Computed values

MgAs<sub>2</sub> in I4<sub>1</sub>22 by r2SCAN -> a 7.937 Å, unit-cell parameter c 4.597 Å, ρ<sub>calc</sub> 3.994 g/cm^3, mean NN distance 2.529 Å
LiSO<sub>3</sub>F in C2/m, +1.5% (001) biaxial strain, out-of-plane dimension fixed by r2SCAN+D3(BJ) -> strain energy 0.999 meV/atom, mean in-plane stress σ<sub>∥</sub> (positive = tensile) 0.843 GPa
SrSnHgO<sub>2</sub>Cl<sub>2</sub> in Cm by LDA (remark: doubtful: it includes the strain energy of another functional's geometry) -> ΔH<sub>f</sub> -1.78 eV per atom
Pb<sub>3</sub>Si<sub>5</sub>Ge<sub>8</sub> in R3m, constrained to the Sn<sub>3</sub>Si<sub>5</sub>Ge<sub>8</sub> lattice by PBEsol -> electronic density of states near the Fermi level (within about 0.4 eV) 0.179 states/eV per atom
2H-ScCuO2 in P63/mmc by DD-r2SCANH -> calculated direct gap E<sub>g</sub>,dir 4.156 eV; vs observed: ScCuO2 (3-layer polytype, R-3m): optical gap = 3.88 eV (powder, UV-vis absorption spectra)
In<sub>3</sub>Ga<sub>2</sub>P<sub>2</sub>Sb<sub>3</sub> in C2, (010) plane strained biaxially by -1.6% by MACE-MPA-0 (machine-learned potential) -> strain energy 2.963 meV/atom, mean in-plane stress σ<sub>∥</sub> (positive = tensile) -1.023 GPa
ScAl<sub>2</sub>N<sub>3</sub> in P3m1, P = 12 GPa by HSE12 -> calculated bandgap energy 4.55 eV
Mg4AsPN6 in Cm by r2SCAN -> ε(0) 8.8
TiO<sub>2</sub>(B), ε_[010] = -0.5%, uniaxial by PBEsol -> ε(0) 30.9; vs observed: unstrained TiO2 (rutile, P42/mnm): static permittivity = 100 (ceramic)
KRb3Ag4Se4 in I4mm, +5.4% shear strain between [001] and [110] by PBEsol -> calculated bandgap energy 0.40 eV
ZrTiNb<sub>4</sub>Mo<sub>6</sub> in C2/m by optPBE-vdW -> electronic density of states near the Fermi level (within about 0.4 eV) 1.026 states/eV per atom
SnPt<sub>2</sub>Se<sub>6</sub> in P-3m1, P = 8 GPa by LDA -> electronic density of states near the Fermi level (within about 0.2 eV) 0.241 states/eV per atom
Rb<sub>2</sub>CuAuO<sub>4</sub> in Amm2 by r2SCAN -> ΔH<sub>f</sub> -1.00 eV per atom
Mg<sub>3</sub>Be<sub>3</sub>Se<sub>4</sub>Te<sub>2</sub> in P3m1 by PET-MAD-S 1.6 (machine-learned potential) -> lowest ω<sub>opt</sub>(Γ) (< 0 if imaginary) 30.48 cm-1
HfTi5N6 in P4/mmm by HSE06 -> calculated bandgap energy 0.00 eV
zinc-blende InSb in F-43m, +4.5% biaxial strain in the (111) plane by LDA -> volume 35.7 Å3/atom; vs observed: unstrained InSb (F-43m): volume = 33.98 Å³/atom (diffraction)
HfAg<sub>3</sub>S<sub>4</sub> in P-43m by r2SCAN -> calculated bandgap energy 0.00 eV
Ba<sub>6</sub>S<sub>5</sub>Te in C2/m, [001], [010] shear strain component = +2.25% by r2SCAN -> ε(0) 14.1
Sr<sub>2</sub>CaO<sub>3</sub> in P-3m1 by LDA -> lowest ω<sub>opt</sub>(Γ) (< 0 if imaginary) 104.6 cm-1
Sn2GeSi5 in P-42m by HSE06 -> ΔH<sub>f</sub> 0.12 eV per atom
Sr2Pt2Al in Immm by PBEsol -> ΔH<sub>f</sub> -0.84 eV per atom
Cu<sub>2</sub>SiS<sub>3</sub> in Imm2 by PBEsol+D3 -> B<sub>0</sub> 100 GPa
La<sub>3</sub>AuGa<sub>2</sub> in P4/mmm, -2.25% (001) biaxial strain, out-of-plane dimension fixed by optPBE-vdW -> electronic density of states near the Fermi level (within about 0.2 eV) 0.937 states/eV per atom, strain energy 11.27 meV/atom, mean in-plane stress σ<sub>∥</sub> (positive = tensile) -2.985 GPa
MgH<sub>4</sub>O<sub>2</sub>Cl<sub>2</sub> in C2/m by LDA -> mean electronic dielectric constant ε<sub>∞</sub> 2.621, orientationally averaged refractive index in the long-wavelength limit 1.619